DFT results

[HSE03] Cl1 O1 Sb1 (space group No. 129): calculated smallest direct gap = 3.609 eV, median energy of the optical transitions = 6.647 eV
[hybrid DFT (HSE06)] Y2S2Se (space group C2): energy of formation = -2.27 eV per atom
[MGGAC] Au1 Cl3 Mg1 (space group No. 148) (remark: doubtful): hole mass (harmonic mean over directions) = 4.228 m_e
[optPBE-vdW] Ag1 Ce2 Cu1 O2 S2 (space group No. 11): net moment = 0.20 μB per atom
[DFT (PBEsol)] TiSi2C3 (space group P3m1), at 6 GPa: calculated band gap = 0.91 eV
[DFT (PBEsol)] Fe1 I1 S2 (space group No. 12), (001) plane strained biaxially by +3% (remark: doubtful): energy relative to the unstrained cell = 16.95 meV/atom
[optB88-vdW] Ge4 Hf1 Ti6 Zr1 (space group No. 38) (remark: doubtful: it includes the strain energy of another functional's geometry): energy of formation = -0.58 eV per atom
[rev-vdW-DF2] Cl6 Na2 Pd1 (space group No. 148): lowest optical phonon at the zone centre (negative if imaginary) = 46.97 cm⁻¹
[r2SCAN+D3(BJ)] C5H8O3 (space group C2/c): volume = 8.3 Å³ per atom [lab value: volume = 8.71 Å³/atom (100 K, diffraction)]
[DFT (r2SCAN)] Al1 Ca1 In2 Mg1 (space group No. 119): density = 4.275 g/cm³, mean distance to the nearest neighbour = 2.931 Å, lattice constant a = 4.484 Å, lattice constant c = 12.40 Å, mean distance from the In site to its 5 nearest neighbours = 2.812 Å
[PET-OMAD-S (machine-learned potential)] Ta4W5 (space group P-3m1): bulk modulus = 237 GPa
[DFT (PBEsol)] Ca2 Ni11 Pd1 V2 (space group No. 139), at 4 GPa: calculated band gap = 0.00 eV
[DFT-LDA] Pt1 S6 Sn1 Ti1 (space group No. 156): calculated smallest direct gap = 0.438 eV
[MS2] α-cristobalite SiO2 (space group P41212): volume = 14.3 Å³ per atom [lab value: volume = 14.27 Å³/atom (diffraction)]
[HSE06+D3(BJ)] AtIBr2 (space group Cmc21) (remark: doubtful: this method may have relaxed the cell to another structure than the given one): calculated smallest direct gap = 2.444 eV, hole mass (harmonic mean over directions) = 2.316 m_e
[r2SCAN+D3(BJ)] C₉H₄ClN₃S₂ (space group No. 14): hole mass (harmonic mean over directions) = 2.951 m_e